Within HSE03, a neutral I-site vacancy (site 2 of 2) in triclinic ZrS₂I₂ [P1̄] (30-atom cell) is found to have a computed widest gap near the Fermi level of 0.988 eV, a computed gap between filled and empty levels of 0.711 eV, a net spin moment of the cell of 1 μB and a largest spin moment on one atom of 0.316 μB.
An As substitutional on Te in trigonal Pb₂CdSeTe₂ [P3̄m1] (1 in 8) was studied in HSE06 (remark: doubtful: a hybrid seldom loses a moment, so this one has probably kept a false state from its start), where its computed widest gap near the Fermi level equals 0.427 eV, its computed gap between filled and empty levels equals 0.000 eV, its net spin moment of the cell equals 0.000 μB and its largest spin moment on one atom equals 0.000 μB.
Within r2SCAN+rVV10, a Pd substitutional on Al in 2H-silver aluminium oxide (1 in 8) is found to have a computed widest gap near the Fermi level of 0.757 eV and a computed gap between filled and empty levels of 0.000 eV. Experiment gives AgAlO2 (Pna21) an optical gap of 2.95 eV (at an unstated temperature, on a powder).
wurtzite magnesium telluride was studied in HSE06, where its computed widest gap near the Fermi level equals 3.354 eV and its computed gap between filled and empty levels equals 3.354 eV. As measured, MgTe (P63mc) has a band gap of 3.49 eV (β, wurtzite, direct).